{"compound": "C6 Co3 Th1 Y5", "space_group": "Imm2", "method": "DFT (r2SCAN)", "calculated density [g/cm3]": 6.32, "energy above the lowest-energy combination of other phases [meV atom⁻¹]": 85, "cohesion energy [eV per atom]": 6.08, "N(E_F) [per eV per atom]": 0.46}
{"compound": "Ca1 F1 N1", "space_group": "P-3m1", "method": "DFT (r2SCAN)", "ΔH_f [eV per atom]": -2.29}
{"compound": "Cr2 Ge3 O9", "space_group": "C2/c", "method": "DFT (r2SCAN)", "remark": "not an altermagnet", "current spin polarization along the optimal direction [%]": 0.00, "largest altermagnetic splitting between spin-up and spin-down bands [eV]": 0.00, "mean altermagnetic spin-splitting energy ⟨ΔE⟩ [eV]": 0.000}
{"compound": "Co1 Si2 Ta1", "space_group": "Pbam", "method": "DFT (r2SCAN)", "remark": "the magnetic order is undecided", "maximum atomic magnetic moment μ_max [Bohr magnetons]": 0.37, "magnetization [T]": 0.06, "absolute spin polarisation at the Fermi level [%]": 14, "energy of the lowest non-ferromagnetic order relative to the ferromagnetic state [meV per magnetic atom]": 2}
{"compound": "Al1 Fe1 Ti1", "space_group": "I4mm", "method": "DFT (r2SCAN)", "magnetic moment [μB/atom]": 0.00}
{"compound": "Ba2CuSe3", "space_group": "Pnma", "method": "DFT (r2SCAN)", "calculated density [g/cm3]": 5.44, "energy above the lowest-energy combination of other phases [meV atom⁻¹]": 44, "cohesion energy [eV per atom]": 4.22, "N(E_F) [per eV per atom]": 0.69}
{"compound": "(221) Mn4 Nb3 Sb4 Zr1 surface", "space_group": "P-43m", "method": "DFT (PBEsol)", "surface energy per unit area [J m⁻²]": 1.84}
{"compound": "Mn2Co4GeSi", "space_group": "P4/mmm", "method": "DFT (r2SCAN)", "maximum atomic magnetic moment μ_max [Bohr magnetons]": 3.21, "magnetization [T]": 1.30, "absolute spin polarisation at the Fermi level [%]": 97, "energy of the lowest non-ferromagnetic order relative to the ferromagnetic state [meV per magnetic atom]": 167}
{"compound": "Li6O2(O2)", "space_group": "C2/m", "method": "DFT (r2SCAN)", "calculated density [g/cm3]": 2.11, "energy above the lowest-energy combination of other phases [meV atom⁻¹]": 21, "cohesion energy [eV per atom]": 3.86}
{"compound": "Mn2 O5 Si1", "space_group": "C2/c", "method": "r2SCAN+U", "ΔH_f [eV per atom]": -2.38}
{"compound": "TiPtCu", "space_group": "I4mm", "method": "DFT (r2SCAN)", "ΔH_f [eV per atom]": -0.68}
{"compound": "Al1 Bi2 Ge5", "space_group": "C2/m", "method": "r2SCAN+rVV10", "ΔH_f [eV per atom]": 0.06}
{"compound": "Fe3 Pd4 W1", "space_group": "I4/mmm", "method": "r2SCAN with spin-orbit coupling in second variation", "μ_orb of the most magnetic atom (r2SCAN) [Bohr magnetons]": 0.043}
{"compound": "Ga1 Si1 Ti2", "space_group": "P4/mbm", "method": "DFT (r2SCAN)", "ΔH_f [eV per atom]": -0.67}
{"compound": "B6 Mg3 O14 Zr1", "space_group": "Cm", "method": "DFT (r2SCAN)", "calculated density [g/cm3]": 3.83, "energy above the lowest-energy combination of other phases [meV atom⁻¹]": 9, "cohesion energy [eV per atom]": 6.53}
{"compound": "Mg3Ti3O8", "space_group": "C2/m", "method": "r2SCAN+U", "ΔH_f [eV per atom]": -3.16}
{"compound": "germanium disulfide (GeS2)", "space_group": "Pnma", "method": "r2SCAN+rVV10", "average volume per atom [Å3/atom]": 23.1, "expt.": "GeS2 (I-42d): volume = 22.88 Å³/atom (diffraction)"}
{"compound": "Ta19Ir18Cu3", "space_group": "P4/nmm", "method": "DFT (r2SCAN)", "calculated density [g/cm3]": 18.90, "energy above the lowest-energy combination of other phases [meV atom⁻¹]": 22, "cohesion energy [eV per atom]": 7.85, "N(E_F) [per eV per atom]": 0.67}
{"compound": "H5 In2 O10 Tl3", "space_group": "Pmn21", "method": "hybrid DFT (HSE06)", "computed bandgap energy [eV]": 1.80}
{"compound": "Ba1 O1 Zn1", "space_group": "I4/mmm", "method": "DFT (r2SCAN)", "average volume per atom [Å3/atom]": 19.3}
{"compound": "Mn2Os2O7", "space_group": "I4122", "method": "r2SCAN+U", "ΔH_f [eV per atom]": -1.51}
{"compound": "Ge2 S6 Si1", "space_group": "Fdd2", "method": "r2SCAN+rVV10", "calculated density [g/cm3]": 2.71, "energy above the lowest-energy combination of other phases [meV atom⁻¹]": 11, "cohesion energy [eV per atom]": 3.99}
{"compound": "Cu2 V1 Zn1", "space_group": "Pmma", "method": "DFT (r2SCAN)", "maximum atomic magnetic moment μ_max [Bohr magnetons]": 0.54, "magnetization [T]": 0.00, "absolute spin polarisation at the Fermi level [%]": 0.00}
{"compound": "Sc2CrS4", "space_group": "I41/amd", "method": "DFT (r2SCAN)", "remark": "the magnetic order is undecided", "maximum atomic magnetic moment μ_max [Bohr magnetons]": 3.34, "magnetization [T]": 0.00}
{"compound": "B6 C8 Mg3", "space_group": "P21/c", "method": "diffusion Monte Carlo on cohesion (with LDA's fixed nodes)", "DMC cohesive energy [eV per atom]": 6.14}
{"compound": "Ca1 Mn1 N2 Zn1", "space_group": "P3m1", "method": "DFT (r2SCAN)", "maximum atomic magnetic moment μ_max [Bohr magnetons]": 3.63, "magnetization [T]": 0.00, "energy of the lowest non-ferromagnetic order relative to the ferromagnetic state [meV per magnetic atom]": -300}
{"compound": "Cu4 Mo1 O5", "space_group": "P21", "method": "DFT (r2SCAN)", "ΔH_f [eV per atom]": -1.11}
{"compound": "BaYAuSe3", "space_group": "Cmcm", "method": "r2SCAN+rVV10", "shear elastic modulus [GPa]": 26, "Young's modulus [GPa]": 67}
{"compound": "Li2AlNF2", "space_group": "P4/nmm", "method": "DFT (r2SCAN)", "ΔH_f [eV per atom]": -2.54}
{"compound": "TaIr12In3B2", "space_group": "R3m", "method": "DFT (r2SCAN)", "calculated density [g/cm3]": 18.21, "cohesion energy [eV per atom]": 6.59, "N(E_F) [per eV per atom]": 0.36}
{"compound": "Eu1 S6 Ta2", "space_group": "P-3", "method": "DFT (r2SCAN)", "ΔH_f [eV per atom]": -1.38}
{"compound": "Ge1 S5 V2", "space_group": "P-4m2", "method": "r2SCAN+rVV10", "average volume per atom [Å3/atom]": 18.8}